{"formula": "SnS2", "sg": "Fd-3m, no. 227", "case": "-1.2% uniaxial deformation along [001]", "xc": "HSE06", "density [g/cc]": 4.307, "⟨d_NN⟩ [angstrom]": 2.554, "shortest Sn nearest-neighbour distance [angstrom]": 2.554, "first-shell Sn bond distance (max.) [angstrom]": 2.570, "mean ε_trans [%]": 0.387, "experimental value": "unstrained SnS2 (berndtite, P-3m1): density 4.5 g/cm³ (synthetic)"}
{"formula": "LiK3S2", "sg": "P-4m2", "xc": "HSE06", "density [g/cc]": 1.732, "⟨d_NN⟩ [angstrom]": 3.058, "lattice constant a [angstrom]": 5.041, "unit-cell edge length c [angstrom]": 7.109, "mean bond length between the Li site and its 4 nearest neighbours [angstrom]": 3.002}
{"formula": "Sn2Bi2Te5", "sg": "P-3m1, no. 164", "xc": "r²SCAN+rVV10", "density [g/cc]": 7.104, "⟨d_NN⟩ [angstrom]": 3.108, "lattice constant a [angstrom]": 4.427, "unit-cell edge length c [angstrom]": 17.81, "mean bond length between the Bi site and its 6 nearest neighbours [angstrom]": 3.169, "experimental value": "a = 4.415, c = 17.635 Å (powder X-ray diffraction)"}
{"formula": "Y2CoZnC", "sg": "P4/mmm, no. 123", "xc": "r²SCAN", "density [g/cc]": 5.836, "⟨d_NN⟩ [angstrom]": 2.331, "lattice constant a [angstrom]": 4.982, "unit-cell edge length c [angstrom]": 3.601, "mean bond length between the Zn site and its 8 nearest neighbours [angstrom]": 3.074}